Calculated properties

formula & symmetry & theory & V/N [Å3/atom] & experiment \\
\hline
Be5Sb2Te4 & C2221 & r²SCAN+rVV10 & 23.9 & - \\
Tl2ZnSiS4 & I-4 & r²SCAN+rVV10 & 23.9 & - \\
Ag12V12BrF71 & Pm & DFT-r2SCAN & 14.8 & - \\
Sr3Ge2Sb4 & P21/c & r²SCANh & 33.2 & - \\
L12 TaAl3 & - & DFT-r2SCAN & 15.7 & TaAl3 (I4/mmm): volume 15.75 Å³/atom (293 K, diffraction) \\
Ni5Al6O8(AsO4)4 & C2/m & r²SCAN+U & 10.0 & - \\
Zr2Ag2Al & P4/mbm & DFT-r2SCAN & 19.8 & - \\
Li18Hf8TiN18 & P-3m1 & r²SCANh & 9.7 & - \\
BaNb2O3 & I4/mmm & DFT-r2SCAN & 14.9 & - \\
Zr28Ti8In8Pb5SnC20Bi6Te & Cm & DFT-PBEsol & 18.5 & - \\
BaPd2P2 & P4/mmm & DFT-r2SCAN & 20.9 & - \\
Ti2AsH & Cmcm & DFT-r2SCAN & 12.8 & - \\